DFT results

Au2In3Sn in R3m by DFT-PBEsol => E_form -0.23 eV/atom
zinc-blende ZnS in F-43m, -2% biaxial strain in the (111) plane by DFT-PBEsol => theoretical minimum direct band gap 2.093 eV [experiment: unstrained ZnS (zinc blende, F-43m): band gap = 3.68 eV (direct, bulk)]
ZrSiC2 in P6_3mc, hexagonal, -2.25% uniaxial deformation along [0001] by DFT-r2SCAN => m_e* 0.52 m_e
Au3TaSe3S in R3m, rhombohedral by DFT-PBE => elastic stiffness c13 22.39 GPa, elastic stiffness c33 50.70 GPa, elastic stiffness c44 19.18 GPa
WMoSSe3 in Cm, monoclinic, (100) biaxial strain, ε = -2.4% by optB88-vdW => theoretical minimum direct band gap 1.030 eV
wurtzite BAs in P63mc by revPBE+D3(BJ) (remark: without LO-TO splitting) => maximum zone-center phonon frequency (no LO-TO splitting) 727 cm-1 [experiment: BAs (zinc blende, F-43m): highest zone-centre phonon = 698 cm⁻¹ (single crystal, 294 K, Raman spectroscopy)]
Pb2BiNbO6 in Amm2, orthorhombic by DFT-PBE => cell volume per atom 18.3 Å³ per atom
LiRuIn2 in Fm-3m, cubic by DFT-PBE => E_form -0.14 eV/atom